Calculated properties

Sb3S4 in P63/m was studied in SG4, where its density of electronic states g(E) within roughly 0.4 eV on either side of the Fermi level equals 0.382 states/eV per atom.
Within DFT (LDA), U$_{2}$RhMg$_{8}$ in P4/mmm, #123 is found to have a density of electronic states g(E) within roughly 0.4 eV on either side of the Fermi level of 1.982 states/eV per atom, a spin polarisation near the Fermi level of 59.67 % and a largest local spin magnetic moment μ$_{spin}$ of 2.554 Bohr magnetons.
Experimentally, unstrained UIr (P21/c) has an ordered moment of 0.6 μB (for U). UIr in P21/c (+3% uniaxial strain along [010]) was studied in optPBE-vdW, where its density of electronic states g(E) within roughly 0.4 eV on either side of the Fermi level equals 2.447 states/eV per atom, its spin polarisation near the Fermi level equals 46.56 % and its largest local spin magnetic moment μ$_{spin}$ equals 1.452 Bohr magnetons.
LiMgCu$_{12}$Al$_{2}$ in Imm2, #44 (biaxially strained by -1.6% in the (010) plane) was studied in DFT-PBEsol, where its density of electronic states g(E) within roughly 0.4 eV on either side of the Fermi level equals 0.266 states/eV per atom, its strain energy per atom equals 5.955 meV per atom and its average of the two in-plane principal stresses (tension taken as positive) equals -4.965 GPa.
Hf$_{3}$TiSe$_{8}$ in R$\bar{3}$m, #166 (constrained to the Hf$_{3}$TiS$_{8}$ lattice) was studied in r2SCAN+D3(BJ), where its density of electronic states g(E) within roughly 0.4 eV on either side of the Fermi level equals 0.140 states/eV per atom, its arithmetic mean of the Voigt and Reuss shear moduli equals 28.52 GPa, its Young's modulus (Voigt–Reuss–Hill average) equals 75.35 GPa, its elastic constant C$_{11}$ equals 153.5 GPa, its elastic constant C$_{12}$ equals 44.64 GPa and its elastic constant C$_{13}$ equals 36.52 GPa.
Hf$_{3}$Ti$_{2}$Se$_{7}$Te$_{3}$ in P3m1, #156 (constrained to the Hf$_{3}$Zr$_{2}$Se$_{7}$Te$_{3}$ lattice) was studied in HSE06+D3(BJ), where its density of electronic states g(E) within roughly 0.4 eV on either side of the Fermi level equals 0.159 states/eV per atom.
Within DFT-r2SCAN, potassium cobalt fluoride (KCoF$_{3}$) in P4/mmm, #123 (uniaxial strain ∥ [001]: +1.5%) (remark: doubtful) is found to have a density of electronic states g(E) within roughly 0.4 eV on either side of the Fermi level of 0.689 states/eV per atom and a strain energy per atom of 0.758 meV per atom.
CrPt$_{6}$Au in P4/mmm, #123 (non-spin-polarized) was studied in mBEEF, where its density of electronic states g(E) within roughly 0.4 eV on either side of the Fermi level equals 1.183 states/eV per atom.
Within DFT-PBEsol, Nb$_{4}$Rh$_{4}$As$_{3}$P in Pm, #6 is found to have a density of electronic states g(E) within roughly 0.4 eV on either side of the Fermi level of 0.668 states/eV per atom.
Within DFT-r2SCAN, CoFeBi$_{2}$O$_{8}$ in Cmmm, #65 (remark: doubtful: the run may have ended in a false, metastable or unconverged electronic or spin state) is found to have a density of electronic states g(E) within roughly 0.4 eV on either side of the Fermi level of 0.210 states/eV per atom, a spin polarisation near the Fermi level of -12.63 % and a largest local spin magnetic moment μ$_{spin}$ of 2.212 Bohr magnetons.
Within optB88-vdW, TaMo$_{3}$S$_{7}$Te in P3m1, #156 (sheared by +6.75% between the [11$\bar{2}$0] and [1$\bar{1}$00] axes) is found to have a density of electronic states g(E) within roughly 0.4 eV on either side of the Fermi level of 0.230 states/eV per atom.
SrFe7O12 in Im-3 was studied in AM05, where its density of electronic states g(E) within roughly 0.4 eV on either side of the Fermi level equals 0.926 states/eV per atom, its spin polarisation near the Fermi level equals -70.75 % and its largest local spin magnetic moment μ$_{spin}$ equals 2.414 Bohr magnetons.